Calculated properties

Au3AgNi2Cr2 [Fmmm, No. 69] (in the unit cell of Cr2Pd2AgAu3) was studied in BEEF-vdW, where its calculated Eg equals 0.00 eV. Al2Rh3Fe [P4/mmm, No. 123] was studied in DFT (PBEsol), where its elastic modulus C13 equals 171.8 GPa, its elastic modulus C33 equals 312.8 GPa, its elastic modulus C44 equals 128.0 GPa, its maximum local spin moment equals 3.111 μ_B, its E_MCA (positive: easy axis, negative: easy plane) equals -0.004 meV/atom and its uniaxial magnetocrystalline anisotropy constant Ku (positive for easy axis) equals -0.045 MJ/m³. Within HSE06 hybrid DFT, BiCuCo [F-43m, No. 216] (remark: doubtful: it includes the strain energy of another functional's geometry) is found to have a formation energy per atom of 0.28 eV/atom. α-diplatinum silicide (uniaxial strain ε = +1% along [110]) was studied in DFT (PBEsol), where its calculated Eg equals 0.00 eV. Within DFT (PBEsol), PtNi3La4O10 [P-1, No. 2] (-2% biaxial strain parallel to (001)) is found to have a net magnetic moment μ of 0.16 μB/atom. Within PET-OMAD-S (machine-learned potential), ReNb6 [R-3, No. 148] is found to have an elastic modulus C44 of 51.02 GPa, a Poisson's ratio from the Hill-averaged bulk and shear moduli of 0.391, a longitudinal sound velocity vl (polycrystalline) of 4.671 km s⁻¹, a transverse sound velocity vt of the polycrystalline aggregate of 1.980 km s⁻¹ and a Debye temperature ΘD from the average sound velocity of 259.0 K. Pd2Rb3CsH8 [P-4, No. 81] was studied in HSEsol, where its calculated smallest direct gap equals 4.234 eV. Within r2SCAN meta-GGA, Pb7Se3Te4 [R-3m] (+1.6% uniaxial strain along [0001]) is found to have an average Poisson strain of -0.530 %. Within DFT (PBEsol), Sn2HgMgAs4 [I-4, No. 82] is found to have a bulk modulus of 53 GPa. Si3As4 [P-43m, No. 215] was studied in DFT (PBEsol), where its formation energy per atom equals -0.01 eV/atom. Mn3Fe2Ni [P3m1] was studied in r2SCAN meta-GGA, where its net magnetic moment μ equals 2.95 μB/atom. PtPdSe3S [P-1] (P-1 order with 42% unlike pairs) was studied in HSE06+D3(BJ) (remark: doubtful: the cells may differ in a second way, such as a distortion that only some of them made, so their differences needn't come from the stated change), where its calculated Eg equals 0.39 eV. titanium monosilicide [P4/mmm, No. 123] was studied in DFT (PBEsol), where its volume equals 14.1 Å3/atom. Within HSE06 hybrid DFT, Hg2CdMgSe4 [I-42m, No. 121] (+3% biaxial strain parallel to (110)) is found to have a volume of 29.5 Å3/atom. Within HSE06 hybrid DFT, indium vanadate [Cmcm, No. 63] (at 10 GPa) is found to have a unit-cell parameter c of 6.454 Å, a density of 5.205 g/cm^3, a mean nearest-neighbor separation of 1.752 Å, a minimum first-shell distance around In of 2.107 Å, a d_max from In to its first coordination shell of 2.126 Å and a volume strain εV of -10.32 %. Experimentally, InVO4 (Cmcm) has a = 5.733, b = 8.501, c = 6.559 Å (powder XRD, on the paper's own axes). Experimentally, InVO4 (phase not stated) at ambient pressure has a density of 4.61 g/cm³ (crystalline phase). Within DFT (PBEsol), Fe2Co3Pt [P-3m1] (+1.2% uniaxial strain along [0001]) is found to have a net magnetic moment μ of 1.76 μB/atom.